Computed values

revTPSS run on CrVO4-type FePO₄, +2% biaxial strain in the (001) plane finished: net moment = 0.83 μB per atom
DFT-PBE run on cubic SrTiO3 in Pm-3m, -3.6% biaxial strain in the (110) plane (remark: without LO-TO splitting) finished: top optical phonon = 600 cm⁻¹ [experiment: unstrained SrTiO3 (cubic perovskite, Pm-3m): highest zone-centre phonon = 544 cm⁻¹ (single crystal, 300 K, infrared ellipsometry)]
DFT (r2SCAN) run on Ti₂TaPd₃Si₃ in Amm2, +3% shear strain between [010] and [100] finished: mean distance to the nearest neighbour = 2.496 Å, shortest distance from Ta to its first shell of neighbours = 2.640 Å, longest distance from Ta to its first shell of neighbours = 3.344 Å
MACE-MPA-0 (machine-learned potential) run on Ti₇Nb in Im3̄m finished: energy of formation = 0.08 eV per atom
mBJ run on Ga₅ScN₆ in R3 finished: hole mass (harmonic mean over directions) = 0.741 m_e
PET-MAD-S 1.6 (machine-learned potential) run on CdZnSeTe in P3m1, -4.5% uniaxial strain along [1-100] (remark: without LO-TO splitting) finished: top optical phonon = 205 cm⁻¹
DFT (r2SCAN) run on Sc₂InN₃ in P4/mmm, +3% uniaxial strain along [001] (remark: without LO-TO splitting) finished: top optical phonon = 593 cm⁻¹
rev-vdW-DF2 run on HfSnS4 in P-3m1 finished: computed band gap = 0.84 eV